Calculated properties

PBE predicts that zirconia (ZrO2) (P4_2/nmc) (remark: without LO-TO splitting) has a highest phonon wavenumber at q = 0 (without LO–TO splitting) of 624 1/cm. In the lab, it shows a highest zone-centre phonon of 648 cm⁻¹ (tetragonal, powder, Raman spectroscopy).
PET-OMat-S (machine-learned potential) gives ThAu2Al2 (P4/nmm) ((110) in-plane biaxial strain of +1.5%) (remark: without LO-TO splitting) a highest phonon wavenumber at q = 0 (without LO–TO splitting) of 319 1/cm.
SevenNet-0 (machine-learned potential) gives LiScN2O7 (C2) (remark: without LO-TO splitting) a highest phonon wavenumber at q = 0 (without LO–TO splitting) of 1127 1/cm.
LDA gives calcium fluoride (CaF2) (Fm-3m) (remark: without LO-TO splitting) a highest phonon wavenumber at q = 0 (without LO–TO splitting) of 339 1/cm. Experimentally, it has a highest zone-centre phonon of 323 cm⁻¹ (fluorite, single crystal, 300 K, Raman spectroscopy).
r2SCAN predicts that ordered Ge0.5Si0.5C (P3m1) (remark: without LO-TO splitting) has a highest phonon wavenumber at q = 0 (without LO–TO splitting) of 813 1/cm.
PBEsol+D3(BJ) gives Cd2SSe (P-6m2) (+2.4% biaxial strain in the (0001) plane, other dimensions held) (remark: without LO-TO splitting) a highest phonon wavenumber at q = 0 (without LO–TO splitting) of 210 1/cm.
PET-MAD-S 1.6 (machine-learned potential) predicts that AuGaSe2 (P3m1) (remark: without LO-TO splitting) has a highest phonon wavenumber at q = 0 (without LO–TO splitting) of 240 1/cm.
PBEsol predicts that cubic cesium lead bromide (Pm-3m) ([110]–[001] shear strain: +5.4%) (remark: without LO-TO splitting) has a highest phonon wavenumber at q = 0 (without LO–TO splitting) of 104 1/cm.
PBEsol predicts that gamma′-TaCo3 (remark: without LO-TO splitting) has a highest phonon wavenumber at q = 0 (without LO–TO splitting) of 267 1/cm.
PET-OMAD-S+D3(BJ) (machine-learned potential) predicts that zinc-blende gallium arsenide (F-43m) (remark: without LO-TO splitting) has a highest phonon wavenumber at q = 0 (without LO–TO splitting) of 267 1/cm. Experimentally, it has a highest zone-centre phonon of 267.5 cm⁻¹ (zone-centre TO phonon).
PET-OMat-S (machine-learned potential) predicts that ordered MgS0.5Te0.5 (P6_3mc) (remark: without LO-TO splitting) has a highest phonon wavenumber at q = 0 (without LO–TO splitting) of 375 1/cm.
PBEsol predicts that TiSiC2 (R3m) (remark: without LO-TO splitting) has a highest phonon wavenumber at q = 0 (without LO–TO splitting) of 753 1/cm.